Relaxed structures from a DFT study of Pd on Te's site in TeO2 (P41212)

They can include metastable forms and reference structures, such as a clean host or a free molecule. Learned potentials proposed many of the starting structures, and made any amorphous part.

A periodic cell (O64PdTe31, charge +2), relaxed in r2SCAN:
96
Lattice="0 9.6885 -7.7035 9.6885 0 -7.7035 -9.6885 0 -7.7035" pbc="T T T"
O -1.035 9.003 -20.783
O 1.232 7.979 -19.711
Te -0.073 9.625 -19.214
O -0.737 8.41 -17.928
O 4.14 8.389 -17.893
Te -2.287 7.128 -17.393
Te 2.55 7.112 -17.365
O -3.594 5.495 -16.856
O 1.271 5.463 -16.85
O -0.978 1.795 -16.013
O -1.156 6.601 -15.976
O 3.667 6.581 -15.942
Te -4.701 4.973 -15.432
Te 0.121 5.001 -15.428
Te 4.967 5.002 -15.424
O -3.073 3.662 -14.937
O 1.68 3.652 -14.887
O -3.102 8.559 -14.908
O 1.746 8.554 -14.897
O 6.704 8.597 -14.921
Pd -0.172 0.032 -14.804
O -8.184 8.643 -14.85
O -4.159 6.093 -14.003
O 0.657 6.136 -14.023
O 5.485 6.209 -14.039
Te 7.092 7.351 -13.564
O 0.513 1.315 -13.548
Te 2.267 2.543 -13.49
Te -2.58 2.585 -13.472
Te -2.57 7.402 -13.513
Te 2.273 7.4 -13.508
Te -7.486 7.473 -13.519
O -1.256 4.141 -12.978
O 3.644 4.094 -12.99
O -6.089 4.199 -13.023
O -6.099 9.018 -13.043
O -1.222 8.988 -12.994
O 3.595 8.981 -13.005
O -3.698 3.135 -12.068
O -3.68 7.945 -12.092
O 1.182 7.94 -12.06
O 6.1 8.04 -12.119
O 1.207 3.13 -12.038
O 6.116 3.074 -11.988
Te -0.158 4.701 -11.553
Te -4.994 4.761 -11.627
Te -5.011 9.527 -11.591
Te 4.697 9.527 -11.581
Te 4.69 4.687 -11.541
Te -0.135 9.476 -11.547
O 3.073 1.134 -11.068
O -1.737 1.159 -11.109
O -6.609 5.973 -11.081
O 7.906 5.974 -11.098
O 3.068 5.922 -11.047
O -1.773 5.95 -11.047
O 8.945 3.542 -10.234
O -5.543 3.563 -10.19
O -0.679 8.331 -10.16
O 4.197 8.337 -10.212
O 4.205 3.524 -10.147
O -0.66 3.55 -10.148
Te 7.316 2.325 -9.827
Te -2.266 2.281 -9.663
Te -7.047 2.404 -9.723
Te -2.277 7.124 -9.656
Te 2.573 7.096 -9.654
Te 2.566 2.263 -9.644
O -3.603 0.691 -9.157
O 1.27 0.677 -9.095
O 6.168 0.722 -9.096
O -3.618 5.492 -9.145
O 1.237 5.551 -9.117
O -6.127 1.69 -8.262
O -1.176 1.74 -8.231
O 3.697 1.72 -8.23
O -1.207 6.593 -8.189
O 3.68 6.587 -8.221
Te -4.679 0.141 -7.717
Te 0.148 0.141 -7.682
Te 5.004 0.173 -7.713
Te 0.129 4.992 -7.7
O 1.726 3.691 -7.21
O -3.119 3.748 -7.149
O -4.181 1.314 -6.324
O 0.666 1.281 -6.263
O 5.492 1.276 -6.273
O 0.651 6.117 -6.264
Te -2.545 2.56 -5.812
Te 2.261 2.564 -5.801
O -1.219 4.161 -5.334
O 1.211 3.138 -4.348
Te -0.159 4.726 -3.887
O -1.79 1.108 -3.392
O 2.998 1.075 -3.293
O 0.183 1.085 -1.007

A periodic cell (O64PdTe31, charge +4), relaxed in r2SCAN with forces of up to 0.14 eV/Å left:
96
Lattice="0 9.6885 -7.7035 9.6885 0 -7.7035 -9.6885 0 -7.7035" pbc="T T T"
O -1.097 8.841 -20.536
O 1.273 8.162 -19.533
Te -0.121 9.501 -18.979
O 4.115 8.416 -17.887
O -0.737 8.232 -17.776
Te -2.407 7.002 -17.351
Te 2.541 7.079 -17.332
O 1.26 5.439 -16.79
O -1.059 1.867 -15.92
O -1.305 6.473 -15.91
O 3.694 6.553 -15.941
Te -4.79 4.991 -15.359
Te 0.082 4.96 -15.394
O 1.699 8.511 -15.062
O -3.112 3.72 -14.878
O -3.115 8.552 -14.923
O 6.688 8.61 -14.822
O 1.58 3.561 -14.739
O -8.247 8.767 -14.707
Pd -0.265 0.109 -14.353
O -4.2 6.139 -13.988
O 0.611 6.14 -14.023
O 5.452 6.134 -14.036
Te 2.235 7.415 -13.602
Te -2.638 2.588 -13.456
Te 7.028 7.266 -13.543
Te -2.573 7.404 -13.532
Te -7.512 7.583 -13.435
Te 2.395 2.646 -13.327
O -1.215 9.044 -13.102
O 3.574 8.981 -13.054
O 3.694 4.11 -12.99
O -6.063 4.187 -13.002
O -6.056 9.006 -13.032
O -1.195 4.045 -12.945
O 0.51 0.985 -12.743
O 1.168 7.979 -12.15
O 6.015 7.906 -12.091
O -3.64 7.953 -12.072
O -3.691 3.109 -11.998
O 6.08 3.095 -11.972
O 1.377 3.256 -11.862
Te -5.003 4.773 -11.579
Te -4.954 9.51 -11.578
Te -0.151 9.46 -11.606
Te 4.681 9.472 -11.608
Te -0.199 4.736 -11.501
Te 4.717 4.745 -11.497
O 3.154 1.241 -11.169
O -1.85 5.902 -11.055
O -6.625 5.957 -11.071
O -1.609 1.058 -10.981
O 3.083 5.912 -11.026
O 7.831 5.866 -11.048
O -0.699 8.261 -10.28
O 8.964 3.458 -10.247
O -5.569 3.577 -10.155
O 4.171 8.329 -10.204
O -0.668 3.547 -10.107
O 4.168 3.547 -10.123
Te 2.609 2.344 -9.751
Te 7.294 2.31 -9.833
O 0.898 0.505 -9.691
Te -7.034 2.363 -9.717
Te -2.295 7.113 -9.664
Te -2.256 2.284 -9.626
Te 2.548 7.102 -9.645
O 5.957 5.45 -9.164
O -3.628 5.454 -9.163
O -3.598 0.71 -9.139
O 6.17 0.715 -9.07
O 1.208 5.58 -9.127
O 9.588 0.885 -8.371
O 3.563 1.574 -8.319
O -6.102 1.717 -8.24
O -1.18 1.728 -8.192
O -1.229 6.575 -8.207
O 3.612 6.613 -8.163
Te 0.033 0.071 -7.784
Te -4.736 4.948 -7.752
Te 4.994 0.149 -7.706
Te -4.693 0.153 -7.713
Te 0.14 5.048 -7.661
O -3.115 3.697 -7.188
O 1.805 3.806 -7.212
O 0.796 1.259 -6.587
O -4.204 1.306 -6.294
O 5.426 1.335 -6.306
O 0.614 6.204 -6.226
Te 2.305 2.615 -5.854
Te -2.566 2.557 -5.792
O -1.266 4.166 -5.335
O 1.155 3.098 -4.44
Te -0.181 4.674 -3.888
O -1.83 1.068 -3.376
O 3.039 1.067 -3.305

A periodic cell (O64PdTe31, charge -4), relaxed in r2SCAN:
96
Lattice="0 9.6885 -7.7035 9.6885 0 -7.7035 -9.6885 0 -7.7035" pbc="T T T"
O -1.37 9.02 -20.641
O 1.09 7.915 -19.847
Te -0.134 9.519 -19.335
Te 4.64 9.538 -19.283
O -1.718 5.981 -18.741
O -0.723 8.408 -17.878
O 4.113 8.405 -17.87
Te -2.271 7.146 -17.357
Te 2.52 7.093 -17.332
O -3.526 5.476 -16.798
O 1.228 5.512 -16.776
O -1.165 6.648 -15.927
O 3.653 6.583 -15.912
Pd 0.868 0.872 -15.398
Te -4.689 5 -15.407
Te 4.95 4.952 -15.402
Te 0.1 4.996 -15.348
O -7.927 8.279 -15.01
O -3.043 8.521 -14.885
O 1.755 8.536 -14.899
O 6.524 8.531 -14.885
O -3.098 3.76 -14.82
O 1.654 3.877 -14.709
O 5.537 6.092 -14.024
O -4.21 6.159 -14.013
O 0.572 6.227 -13.985
O 0.357 1.482 -13.476
Te 2.011 2.409 -13.532
Te -2.518 2.541 -13.51
Te -7.432 7.317 -13.539
Te -2.546 7.417 -13.452
Te 2.26 7.399 -13.476
Te 7.122 7.406 -13.489
O -1.169 4.115 -12.964
O 3.671 4.256 -13.032
O -6.172 9.002 -12.984
O 3.619 8.982 -13.017
O -6.111 4.114 -12.934
O -1.288 8.971 -12.929
O -3.635 3.116 -12.071
O 5.971 3.055 -12.081
O 5.986 7.835 -12.065
O -3.718 7.97 -12.074
O 1.2 7.986 -12.055
O 1.309 3.332 -11.871
Te 4.68 4.747 -11.586
Te 4.695 9.6 -11.591
Te -4.95 4.683 -11.522
Te -0.086 4.693 -11.52
Te -0.176 9.557 -11.474
O -6.359 1.314 -11.238
O -1.702 1.209 -11.053
O 3.039 1.146 -11.042
O -6.636 5.977 -11.026
O -1.858 5.995 -11.044
O 3.114 6.061 -11.035
O 4.109 3.586 -10.173
O -0.675 8.327 -10.163
O 8.998 3.527 -10.123
O -0.709 3.626 -10.087
O -5.444 3.673 -10.077
O 4.116 8.527 -10.141
Te 2.553 2.323 -9.653
Te -7.268 2.016 -9.586
Te -2.289 2.267 -9.629
Te 7.317 2.261 -9.568
Te -2.289 7.123 -9.617
Te 2.539 7.174 -9.592
O 5.995 0.63 -9.18
O -3.458 0.575 -9.122
O 1.251 0.664 -9.108
O -3.602 5.536 -9.083
O 1.296 5.496 -9.063
O -5.812 1.657 -8.398
O 3.765 6.593 -8.289
O -1.151 1.761 -8.207
O 3.676 1.758 -8.242
O -1.162 6.524 -8.222
O 8.288 1.762 -8.105
Te -4.692 0.102 -7.762
Te 0.136 0.138 -7.702
Te 4.935 0.126 -7.709
Te 0.122 4.937 -7.697
O -3.111 3.654 -7.193
O 1.752 3.674 -7.164
O -4.178 1.226 -6.33
O 0.662 1.25 -6.291
O 5.491 1.295 -6.338
O 0.628 5.994 -6.223
Te -2.6 2.522 -5.772
Te 2.318 2.554 -5.752
O -1.29 4.117 -5.236
O 1.141 3.04 -4.362
Te -0.154 4.646 -3.828
O -1.776 1.1 -3.266
O 1.489 0.367 -1.91

A periodic cell (O64PdTe31, charge -3, atomic moments summing to 1 μB), relaxed in r2SCAN:
96
Lattice="0 9.6885 -7.7035 9.6885 0 -7.7035 -9.6885 0 -7.7035" pbc="T T T"
O -1.38 8.995 -20.605
O 1.115 7.972 -19.848
Te -0.144 9.549 -19.31
Te 4.674 9.551 -19.255
O -1.709 5.978 -18.74
O -0.724 8.397 -17.857
O 4.124 8.426 -17.849
Te -2.253 7.147 -17.348
Te 2.519 7.088 -17.321
O -3.535 5.476 -16.797
O 1.256 5.485 -16.758
O -1.152 6.64 -15.91
O 3.662 6.585 -15.909
O -1.197 1.823 -15.831
Te -4.694 4.994 -15.407
Te 0.083 4.966 -15.366
O -7.866 8.49 -14.982
O -3.049 8.534 -14.903
O 1.731 8.502 -14.887
O 6.542 8.51 -14.869
O 1.531 3.645 -14.772
O -3.11 3.707 -14.831
O 0.625 6.123 -13.97
O 5.526 6.072 -14.012
O -4.212 6.151 -14.014
Te -7.412 7.425 -13.551
Te -2.541 2.531 -13.477
Te -2.542 7.434 -13.464
Te 2.271 7.364 -13.481
Te 7.133 7.393 -13.473
O 0.393 1.331 -13.413
Te 1.983 2.397 -13.411
O -1.195 4.106 -12.953
O 3.618 4.175 -13.022
O -6.135 9.042 -12.969
O -1.295 8.965 -12.955
O 3.619 8.96 -13.018
O -6.113 4.122 -12.941
O 5.987 3.055 -12.08
O 5.97 7.824 -12.055
O 1.197 7.929 -12.057
O -3.713 7.978 -12.073
O -3.655 3.097 -12.049
O 1.278 3.292 -11.862
Te 4.667 4.704 -11.606
Te 4.725 9.535 -11.604
Te -4.985 4.667 -11.503
Te -0.154 4.726 -11.506
Te -0.14 9.544 -11.503
O -6.396 1.28 -11.247
O -1.759 1.199 -11.053
O -1.864 5.972 -11.055
O 3.099 6.036 -11.061
O 3.048 1.166 -11.048
O -6.632 5.989 -11.03
O 4.122 3.579 -10.166
O -0.695 8.31 -10.206
O 4.105 8.496 -10.156
O -5.515 3.619 -10.086
O -0.729 3.621 -10.09
O 9.041 3.557 -10.138
Te -7.291 1.983 -9.698
Te -2.324 2.271 -9.627
Te 2.562 2.314 -9.631
Te 7.425 2.277 -9.558
Te -2.294 7.133 -9.635
Te 2.532 7.148 -9.632
O -3.563 0.624 -9.138
O 6.101 0.65 -9.105
O 1.276 0.662 -9.092
O -3.615 5.524 -9.098
O 1.267 5.493 -9.114
O -6.041 1.53 -8.338
O 3.71 6.581 -8.278
O -1.183 1.731 -8.223
O 3.706 1.752 -8.238
O -1.176 6.54 -8.241
Te -4.721 0.082 -7.744
Te 0.136 0.135 -7.703
Te 4.971 0.126 -7.701
Pd -9.081 0.607 -7.703
Te -4.739 4.948 -7.703
Te 0.127 4.969 -7.706
O -3.105 3.659 -7.201
O 1.751 3.703 -7.168
O -4.203 1.253 -6.351
O 0.663 1.273 -6.313
O 5.494 1.263 -6.291
O 0.651 6.098 -6.3
Te -2.601 2.518 -5.788
Te 2.315 2.561 -5.774
O -1.265 4.124 -5.259
O 1.164 3.046 -4.358
Te -0.138 4.674 -3.855
O -1.715 1.117 -3.262
O 1.332 0.393 -1.994

A periodic cell (O64PdTe31, charge -1, atomic moments summing to 0.9 μB), relaxed in r2SCAN:
96
Lattice="0 9.6885 -7.7035 9.6885 0 -7.7035 -9.6885 0 -7.7035" pbc="T T T"
O -1.355 9.016 -20.656
O 1.113 8.008 -19.829
Te -0.176 9.575 -19.304
Te 4.683 9.56 -19.257
O -1.713 5.988 -18.738
O -0.705 8.431 -17.868
O 4.136 8.434 -17.855
Te -2.252 7.137 -17.338
Te 2.541 7.102 -17.329
O -3.548 5.506 -16.804
O 1.3 5.475 -16.771
O -1.122 6.625 -15.922
O 3.691 6.598 -15.926
O -1.052 1.746 -15.823
Te -4.694 4.995 -15.407
Te 0.122 4.963 -15.388
O -7.943 8.636 -14.992
O -3.1 3.674 -14.868
O 1.726 8.5 -14.888
O 6.56 8.505 -14.888
O -3.064 8.564 -14.892
O 1.582 3.558 -14.835
O -4.183 6.138 -14.009
O 0.68 6.072 -13.971
O 5.507 6.09 -13.995
O 0.584 1.194 -13.61
Te -7.465 7.516 -13.565
Te -2.562 2.541 -13.462
Te -2.553 7.436 -13.474
Te 2.29 7.374 -13.486
Te 7.128 7.403 -13.473
Te 2.158 2.465 -13.403
O -1.237 4.124 -12.954
O 3.574 4.141 -12.976
O -6.116 4.155 -12.969
O 3.605 8.971 -13.009
O -6.129 9.065 -12.981
O -1.261 8.984 -12.945
O -3.687 3.098 -12.053
O 6.001 3.066 -12.055
O 1.191 7.907 -12.053
O 5.982 7.884 -12.052
O -3.705 7.975 -12.077
O 1.195 3.151 -11.927
Te 4.684 4.686 -11.578
Te 4.715 9.525 -11.588
Te -5.004 4.685 -11.534
Te -0.164 4.716 -11.524
Te -0.115 9.514 -11.51
O -1.78 1.195 -11.058
O -6.622 6.005 -11.057
O -1.804 5.986 -11.059
O 3.1 6.006 -11.058
O 3.072 1.173 -11.049
O -0.675 8.338 -10.156
O 4.123 8.455 -10.156
O -5.549 3.578 -10.133
O -0.719 3.609 -10.101
O 4.154 3.577 -10.141
O 9.063 3.564 -10.128
Te -7.223 2.159 -9.707
Te -2.314 2.291 -9.623
Te 2.567 2.299 -9.618
Te -2.286 7.13 -9.637
Te 2.542 7.128 -9.647
Te 7.516 2.225 -9.546
O -3.614 0.679 -9.139
O 1.276 0.671 -9.103
O 6.16 0.659 -9.082
O -3.598 5.506 -9.116
O 1.249 5.506 -9.134
O -6.128 1.582 -8.277
O -1.186 1.728 -8.223
O 3.713 1.746 -8.229
O -1.183 6.561 -8.224
O 3.676 6.591 -8.243
Te -4.725 0.121 -7.724
Te 0.14 0.14 -7.704
Te 4.993 0.13 -7.7
Pd -9.304 0.384 -7.704
Te -4.718 4.971 -7.704
Te 0.129 4.993 -7.708
O -3.092 3.689 -7.185
O 1.744 3.711 -7.178
O 5.506 1.247 -6.272
O -4.212 1.297 -6.339
O 0.671 1.274 -6.303
O 0.659 6.159 -6.326
Te -2.588 2.541 -5.781
Te 2.297 2.567 -5.787
O -1.258 4.138 -5.255
O 1.169 3.071 -4.358
Te -0.129 4.684 -3.854
O 3.151 1.199 -3.481
O -1.68 1.117 -3.283
O 1.195 0.584 -1.798

A periodic cell (O64PdTe31, charge +1, atomic moments summing to 0.9 μB), relaxed in r2SCAN:
96
Lattice="0 9.6885 -7.7035 9.6885 0 -7.7035 -9.6885 0 -7.7035" pbc="T T T"
O -1.418 8.996 -20.669
O 1.092 8.018 -19.877
Te -0.196 9.556 -19.371
Te 4.649 9.564 -19.264
O -1.673 5.982 -18.737
O 4.134 8.427 -17.857
O -0.669 8.458 -17.899
Te -2.21 7.141 -17.353
Te 2.55 7.099 -17.308
O -3.508 5.508 -16.816
O 1.314 5.48 -16.757
O 3.662 6.611 -15.856
O -1.089 6.666 -15.918
O -1.015 1.761 -15.838
Te -4.649 4.96 -15.439
Te 4.892 4.926 -15.336
Te 0.145 5.021 -15.343
O -7.908 8.623 -15.068
O -3.058 3.638 -14.927
O 6.539 8.433 -14.904
O 1.77 8.595 -14.867
O 1.631 3.611 -14.82
O -3.032 8.612 -14.837
O -4.1 6.102 -14.006
O 5.46 6.058 -13.963
O 0.698 6.159 -13.938
O 0.565 1.158 -13.793
Te -7.486 7.505 -13.612
Te -2.554 2.529 -13.477
Te -2.595 7.387 -13.488
Te 7.133 7.352 -13.487
Te 2.309 7.512 -13.455
Te 2.223 2.527 -13.405
O 3.705 8.976 -13.057
O -1.248 4.133 -12.975
O -6.091 4.21 -13.006
O -6.134 9.049 -12.999
O 3.584 4.101 -12.949
O -1.078 8.985 -12.844
O -3.705 3.11 -12.091
O -3.681 7.965 -12.075
O 1.154 3.122 -11.978
O 6.019 3.055 -12.037
O 5.991 7.817 -12.042
O 1.321 8.246 -11.928
Te -4.99 4.711 -11.585
Te 4.711 4.686 -11.551
Te 4.813 9.479 -11.597
Te -0.204 4.701 -11.517
Te -0.193 9.33 -11.242
O -1.746 1.19 -11.06
O 3.079 1.184 -11.063
O 3.1 5.981 -11.052
O -1.927 5.834 -11.038
O -6.597 5.98 -11.018
O -5.59 3.553 -10.171
O 4.159 8.441 -10.171
O 9.094 3.535 -10.147
O -0.679 3.56 -10.094
O 4.194 3.59 -10.109
O -0.734 8.056 -10.043
Te -7.066 2.269 -9.849
Te -2.287 2.289 -9.627
Te 2.576 2.302 -9.614
Te -2.454 6.944 -9.592
Te 2.582 7.106 -9.627
Te 7.56 2.23 -9.542
O -3.574 0.671 -9.136
O 1.256 0.724 -9.105
O 6.219 0.652 -9.097
O -3.745 5.385 -9.136
O 1.216 5.544 -9.129
O -6.147 1.543 -8.373
O 3.729 1.737 -8.243
O -1.183 1.756 -8.189
O -1.368 6.361 -8.174
O 3.728 6.553 -8.236
Pd -9.258 0.376 -7.82
Te -4.712 0.123 -7.737
Te 5.035 0.116 -7.727
Te 0.142 0.206 -7.683
Te 0.128 4.955 -7.707
O -3.131 3.703 -7.174
O 1.794 3.716 -7.206
O -4.259 1.335 -6.362
O 0.63 6.174 -6.353
O 5.553 1.23 -6.299
O 0.692 1.326 -6.269
Te -2.604 2.54 -5.793
Te 2.328 2.551 -5.828
O -1.223 4.1 -5.266
O 1.27 3.081 -4.344
Te -0.105 4.665 -3.867
O 3.241 1.193 -3.543
O -1.547 1.038 -3.261
O 0.938 0.39 -2.181

A periodic cell (O64PdTe31, charge +3, atomic moments summing to 0.9 μB), relaxed in r2SCAN:
96
Lattice="0 9.6885 -7.7035 9.6885 0 -7.7035 -9.6885 0 -7.7035" pbc="T T T"
O -1.085 8.795 -20.558
O 1.308 8.166 -19.536
Te -0.095 9.514 -19.053
O 4.112 8.418 -17.897
O -0.705 8.263 -17.803
Te -2.357 7.036 -17.354
Te 2.551 7.074 -17.332
O 1.295 5.421 -16.763
O 0.042 0.972 -16.131
O -1.017 1.88 -15.906
O -1.251 6.518 -15.917
O 3.713 6.572 -15.939
Te -4.752 4.996 -15.366
Te 0.096 4.955 -15.38
O 1.721 8.51 -15.063
O -3.077 3.714 -14.88
O -3.107 8.556 -14.913
O 6.73 8.623 -14.813
O 1.544 3.548 -14.702
O -8.199 8.715 -14.735
Pd -0.296 0.021 -14.493
O -4.178 6.133 -13.979
O 0.627 6.138 -14.01
O 5.472 6.147 -14.031
Te 2.242 7.417 -13.597
Te -2.594 2.579 -13.464
Te 7.084 7.294 -13.515
Te -2.556 7.415 -13.521
Te -7.487 7.569 -13.447
Te 2.337 2.611 -13.286
O -1.231 9.05 -13.063
O 3.7 4.074 -13
O -6.053 4.158 -12.99
O -6.034 9.028 -13.046
O 3.583 8.984 -13.037
O -1.16 4.047 -12.95
O 0.54 1.006 -12.725
O 1.169 7.977 -12.151
O -3.643 7.949 -12.067
O 6.029 7.925 -12.085
O -3.651 3.105 -12.008
O 6.078 3.104 -11.993
O 1.421 3.342 -11.815
Te -4.988 4.745 -11.572
Te -4.943 9.514 -11.583
Te -0.153 9.461 -11.576
Te 4.686 9.475 -11.59
Te -0.186 4.749 -11.496
Te 4.723 4.723 -11.527
O 3.166 1.259 -11.166
O -1.868 5.903 -11.062
O -1.614 1.046 -10.997
O -6.606 5.93 -11.048
O 3.092 5.916 -11.028
O 7.87 5.887 -11.049
O -0.687 8.248 -10.261
O -5.551 3.531 -10.164
O 8.994 3.472 -10.238
O 4.193 8.319 -10.193
O -0.668 3.549 -10.114
O 4.186 3.556 -10.117
Te 7.354 2.295 -9.763
O 0.913 0.52 -9.685
Te -7.039 2.353 -9.696
Te 2.629 2.352 -9.739
Te -2.297 7.101 -9.659
Te -2.252 2.274 -9.648
Te 2.559 7.096 -9.641
O -3.632 5.458 -9.165
O -3.601 0.709 -9.139
O 6.186 0.702 -9.066
O 6.003 5.473 -9.149
O 1.227 5.568 -9.117
O 3.59 1.567 -8.315
O -6.106 1.708 -8.221
O -1.179 1.722 -8.21
O -1.224 6.549 -8.213
O 3.63 6.606 -8.164
Te 0.059 0.079 -7.836
Te 5.02 0.141 -7.695
Te -4.694 0.153 -7.708
Te -4.723 4.964 -7.729
Te 0.152 5.03 -7.656
O -3.103 3.704 -7.194
O 1.831 3.8 -7.209
O 0.806 1.268 -6.621
O -4.19 1.309 -6.299
O 5.45 1.336 -6.305
O 0.624 6.181 -6.225
Te 2.313 2.593 -5.859
Te -2.565 2.564 -5.794
O -1.258 4.172 -5.327
O 1.158 3.077 -4.45
Te -0.164 4.675 -3.888
O 3.012 1.034 -3.266
O -1.796 1.073 -3.341

A periodic cell (O32PdTe15), relaxed in r2SCAN with forces of up to 0.25 eV/Å left:
48
Lattice="-9.6885 0 0 0 -9.6885 0 -4.8443 -4.8443 7.7035" pbc="T T T"
Te -9.559 -4.753 0.008
Te -4.716 -4.711 0
O -8.075 -1.198 0.374
O -7.983 -6.071 0.532
O -3.159 -1.226 0.452
O -3.154 -6.032 0.554
O -4.183 -8.465 1.428
O -8.999 -3.644 1.428
O -4.196 -3.588 1.419
O -9 -8.561 1.523
Te -7.491 -2.242 1.842
Te -2.588 -2.302 1.895
Te -7.453 -7.2 1.957
Te -2.606 -7.149 1.974
O -10.946 -10.339 2.259
O -10.999 -5.527 2.445
O -6.181 -10.328 2.452
O -6.155 -5.606 2.617
O -8.596 -11.443 3.281
O -3.685 -11.419 3.314
O -8.633 -6.68 3.332
O -3.712 -6.635 3.417
Te -9.864 -9.832 3.738
Te -5.012 -9.845 3.852
Te -9.858 -5.024 3.852
Te -5.001 -5.006 3.976
O -11.478 -8.548 4.307
O -6.539 -8.465 4.414
O -11.47 -3.718 4.359
O -6.599 -3.714 4.402
O -10.402 -10.96 5.153
O -5.519 -10.984 5.265
O -10.393 -6.129 5.276
O -5.47 -6.01 5.542
Te -11.997 -7.447 5.75
Te -11.998 -12.259 5.757
Te -7.088 -12.32 5.856
Te -7.132 -7.409 5.85
O -13.324 -4.16 6.118
O -13.299 -9.039 6.293
O -8.411 -9.012 6.311
O -8.454 -4.172 6.297
O -10.882 -12.81 7.184
O -10.871 -7.989 7.162
O -5.989 -12.894 7.279
O -6.05 -7.992 7.279
Pd -14.36 -14.377 7.648
Te -9.589 -14.402 7.703

A periodic cell (O64PdTe31), relaxed in r2SCAN with forces of up to 0.12 eV/Å left:
96
Lattice="0 9.6885 -7.7035 9.6885 0 -7.7035 -9.6885 0 -7.7035" pbc="T T T"
O -1.234 9.059 -20.864
O 1.114 7.972 -19.828
Te -0.163 9.574 -19.379
O -1.759 5.97 -18.75
O -0.741 8.442 -17.981
O 4.134 8.424 -17.866
Te -2.266 7.123 -17.353
Te 2.566 7.114 -17.341
O -3.547 5.508 -16.815
O 1.304 5.489 -16.798
O -1.09 6.633 -15.961
O 3.711 6.603 -15.934
Te -4.689 4.987 -15.415
Te 0.143 4.989 -15.406
O -8.073 8.478 -15.03
O 6.586 8.486 -14.971
O 1.701 3.617 -14.921
O -3.087 3.667 -14.905
O 1.713 8.517 -14.834
O -3.042 8.586 -14.834
O -4.163 6.115 -14.009
O 0.681 6.076 -13.962
O 5.519 6.125 -13.989
O 0.699 1.174 -13.942
Te -7.483 7.451 -13.563
Te 2.24 2.481 -13.515
Te -2.556 2.56 -13.478
Te 7.147 7.422 -13.516
Te -2.557 7.411 -13.44
Te 2.269 7.393 -13.431
O 3.555 4.144 -12.959
O -6.135 4.166 -12.974
O -6.143 9.033 -13.015
O 3.57 8.996 -12.959
O -1.322 4.212 -12.93
O -1.253 8.922 -12.777
O 1.08 3.008 -12.117
O -3.723 3.082 -12.093
O -3.74 7.905 -12.062
O 6.055 8.019 -12.097
O 6.006 3.065 -12.047
O 1.172 7.894 -11.971
Te -4.997 4.697 -11.566
Te -0.122 4.68 -11.56
Te 4.689 4.67 -11.561
Te -5.011 9.532 -11.587
Te 4.699 9.553 -11.558
Te 9.542 4.68 -11.533
Te -0.091 9.542 -11.421
O 3.088 1.148 -11.056
O -1.781 1.178 -11.122
O -6.608 5.999 -11.065
O -6.621 1.145 -11.033
O 3.097 5.965 -11.03
O -1.597 6.112 -10.984
O 4.189 8.398 -10.164
O 4.168 3.55 -10.131
O -5.494 3.581 -10.14
O -0.692 3.579 -10.143
O 9.033 3.556 -10.102
O -0.581 8.548 -9.85
Te -2.283 2.269 -9.661
Te 7.461 2.211 -9.568
Te -7.148 2.28 -9.615
Te 2.571 2.261 -9.63
Te 2.567 7.12 -9.637
Te -2.241 7.148 -9.549
O 6.093 0.648 -9.157
O 1.295 0.633 -9.101
O -3.575 0.664 -9.134
O -3.535 5.544 -9.106
O 1.249 5.528 -9.1
O -1.145 1.725 -8.264
O 8.546 1.614 -8.15
O -6.029 1.711 -8.204
O 3.699 1.735 -8.213
O 3.699 6.583 -8.228
O -1.165 6.582 -8.109
Pd -9.502 0.149 -7.782
Te -4.684 0.135 -7.704
Te 0.147 0.142 -7.697
Te 4.983 0.126 -7.723
Te -4.684 5.001 -7.705
Te 0.146 4.958 -7.688
O -3.082 3.701 -7.182
O 1.752 3.671 -7.204
O 5.554 1.224 -6.306
O -4.19 1.296 -6.309
O 0.646 1.282 -6.289
O 0.679 6.05 -6.243
Te -2.568 2.559 -5.773
Te 2.271 2.557 -5.774
O -1.266 4.139 -5.246
O 1.149 3.085 -4.357
O -1.694 1.139 -3.312
O 1.283 0.673 -1.567
